SrGe2 (P-3m1) by PBE => cell length a 4.171 Å, unit-cell edge length c 5.197 Å, mass per unit volume 4.940 g/cm^3, nearest-neighbor distance averaged over all atoms 2.804 Å [measured: a = 4.104, c = 5.165 Å (diffraction)]
PbCd3S2Se2 (Cm), ε_biax = -1% in the (100) plane by PBEsol => cell length a 15.79 Å, lattice parameter b 4.210 Å, unit-cell edge length c 7.380 Å, mass per unit volume 5.634 g/cm^3, nearest-neighbor distance averaged over all atoms 2.600 Å, shortest bond length from Se to its first coordination sphere 2.603 Å
PbZnTe2 (P3m1) by rev-vdW-DF2 => cell length a 4.363 Å, unit-cell edge length c 8.798 Å, mass per unit volume 6.043 g/cm^3, nearest-neighbor distance averaged over all atoms 2.767 Å
Gd2Pr3Ni2 (C2/c) by PBE+U => cell length a 17.00 Å, lattice parameter b 6.512 Å, unit-cell edge length c 7.056 Å, conventional unit cell angle β 96.40 degrees
MnFeGaAs (P21), ε_biax = +2.25% in the (010) plane by PBEsol => cell length a 4.749 Å, lattice parameter b 4.554 Å, unit-cell edge length c 4.794 Å, mass per unit volume 8.188 g/cm^3, nearest-neighbor distance averaged over all atoms 2.363 Å, shortest bond length from As to its first coordination sphere 2.336 Å
LiNbO3 (C2/m), ε_biax = -1% in the (001) plane by PBE => cell length a 5.040 Å, lattice parameter b 9.662 Å, unit-cell edge length c 5.142 Å, mass per unit volume 3.993 g/cm^3, nearest-neighbor distance averaged over all atoms 1.976 Å, shortest bond length from O to its first coordination sphere 1.951 Å [measured: unstrained LiNbO3 (R3c): density 4.64 g/cm³ (298 K)]
Si2GeO6 (C2) by PBE => cell length a 8.806 Å, lattice parameter b 4.999 Å, unit-cell edge length c 5.573 Å, mass per unit volume 3.043 g/cm^3, nearest-neighbor distance averaged over all atoms 1.645 Å, conventional unit cell angle β 90.66 degrees
S (Pm-3m), ε_[111] = +1%, uniaxial by PBE (remark: doubtful: the k-mesh, or the interpolation on it, may be too coarse) => cell length a 2.577 Å, mass per unit volume 3.112 g/cm^3, nearest-neighbor distance averaged over all atoms 2.577 Å, shortest bond length from S to its first coordination sphere 2.577 Å, maximum distance from S to its first-shell neighbors 2.577 Å, average lateral strain -0.532 % [measured: unstrained S (rhombic α, Fddd): density 2.07 g/cm³ (293 K)]
NdNi3C (Pm-3m), under 6 GPa by PBEsol => cell length a 3.922 Å, mass per unit volume 9.149 g/cm^3, nearest-neighbor distance averaged over all atoms 2.123 Å, shortest bond length from Nd to its first coordination sphere 2.773 Å, maximum distance from Nd to its first-shell neighbors 2.773 Å, volumetric strain -3.234 %
Nd2Fe3MnGe4 (P-4m2) by PBE => cell length a 4.069 Å, unit-cell edge length c 10.40 Å
Cu6TaVSe8 (P-4m2), +2% biaxial strain in the (001) plane by PBEsol => cell length a 8.018 Å, unit-cell edge length c 5.515 Å, mass per unit volume 5.830 g/cm^3, nearest-neighbor distance averaged over all atoms 2.396 Å, shortest bond length from Cu to its first coordination sphere 2.392 Å, maximum distance from Cu to its first-shell neighbors 2.451 Å
WMoSe2Te2 (P-6m2), ε_biax = +1.5% in the (0001) plane by r2SCAN+D3(BJ) => cell length a 3.467 Å, unit-cell edge length c 13.46 Å, mass per unit volume 8.209 g/cm^3, nearest-neighbor distance averaged over all atoms 2.638 Å, shortest bond length from Se to its first coordination sphere 2.566 Å, maximum distance from Se to its first-shell neighbors 2.566 Å
InGaAl2Sb4 (Cm) by PBEsol => cell length a 14.58 Å, lattice parameter b 4.406 Å, unit-cell edge length c 7.634 Å, mass per unit volume 4.990 g/cm^3, nearest-neighbor distance averaged over all atoms 2.667 Å, conventional unit cell angle β 100.0 degrees
ordered In0.75Al0.25P (Cm) by r2SCAN => cell length a 13.58 Å, lattice parameter b 4.093 Å, unit-cell edge length c 7.096 Å, mass per unit volume 4.234 g/cm^3, nearest-neighbor distance averaged over all atoms 2.458 Å, conventional unit cell angle β 99.97 degrees
HfSnSe4 (P-4m2), at 2 GPa by PBEsol => cell length a 4.522 Å, unit-cell edge length c 6.930 Å, mass per unit volume 7.184 g/cm^3, nearest-neighbor distance averaged over all atoms 2.633 Å, shortest bond length from Hf to its first coordination sphere 2.583 Å, maximum distance from Hf to its first-shell neighbors 2.583 Å
InAlPAs (R3m), -2% biaxial strain in the (10-10) plane by PBEsol => cell length a 4.102 Å, unit-cell edge length c 19.70 Å, mass per unit volume 4.379 g/cm^3, nearest-neighbor distance averaged over all atoms 2.444 Å, shortest bond length from As to its first coordination sphere 2.416 Å, maximum distance from As to its first-shell neighbors 2.553 Å
GeTeO4 (Cmmm), under 10 GPa by PBEsol => cell length a 6.658 Å, lattice parameter b 6.666 Å, unit-cell edge length c 3.056 Å, mass per unit volume 6.469 g/cm^3, nearest-neighbor distance averaged over all atoms 1.932 Å, shortest bond length from Ge to its first coordination sphere 1.864 Å
ordered Sn0.5Ge0.25Si0.25 (R3m) by PBE => cell length a 4.335 Å, unit-cell edge length c 21.24 Å, mass per unit volume 4.873 g/cm^3, nearest-neighbor distance averaged over all atoms 2.544 Å
Ga2InP3 (P3m1), ε_biax = -1.5% in the (0001) plane by r2SCAN => cell length a 3.898 Å, unit-cell edge length c 9.810 Å, mass per unit volume 4.466 g/cm^3, nearest-neighbor distance averaged over all atoms 2.377 Å, shortest bond length from In to its first coordination sphere 2.470 Å, maximum distance from In to its first-shell neighbors 2.544 Å
BaAlSi (P-6m2), ε_biax = -1% in the (0001) plane by r2SCAN => cell length a 4.259 Å, unit-cell edge length c 5.238 Å, mass per unit volume 3.883 g/cm^3, nearest-neighbor distance averaged over all atoms 2.837 Å, shortest bond length from Al to its first coordination sphere 2.459 Å, maximum distance from Al to its first-shell neighbors 2.459 Å
MgZn2O3 (P-3m1) by PBEsol => cell length a 3.012 Å, unit-cell edge length c 7.343 Å, mass per unit volume 5.846 g/cm^3, nearest-neighbor distance averaged over all atoms 2.119 Å, shortest bond length from Zn to its first coordination sphere 2.134 Å, maximum distance from Zn to its first-shell neighbors 2.142 Å
Pb3MnNb2O9 (Cm) by PBE+U => cell length a 5.758 Å, lattice parameter b 17.40 Å, unit-cell edge length c 4.432 Å, conventional unit cell angle β 90.50 degrees
Sn4Se3S (Pm-3m) by PBE => cell length a 6.003 Å, mass per unit volume 5.711 g/cm^3, nearest-neighbor distance averaged over all atoms 3.001 Å
BaCo2As2 (I4/mmm), +4.5% biaxial strain in the (001) plane by PBEsol => cell length a 3.993 Å, unit-cell edge length c 12.04 Å, mass per unit volume 7.008 g/cm^3, nearest-neighbor distance averaged over all atoms 2.523 Å, shortest bond length from Co to its first coordination sphere 2.310 Å, maximum distance from Co to its first-shell neighbors 2.310 Å [measured: unstrained BaCo2As2 (ThCr2Si2-type tetragonal, I4/mmm): a = 3.958, c = 12.67 Å (x-ray diffraction)]